With r²SCAN, we obtain for Pb2ZnO3 (space group Immm) a V/N of 16 Å^3/atom.
With r²SCAN, we obtain for wurtzite ZnSe (space group P63mc) a V/N of 23 Å^3/atom. When it is measured, the volume is 22.39 Å³/atom (diffraction).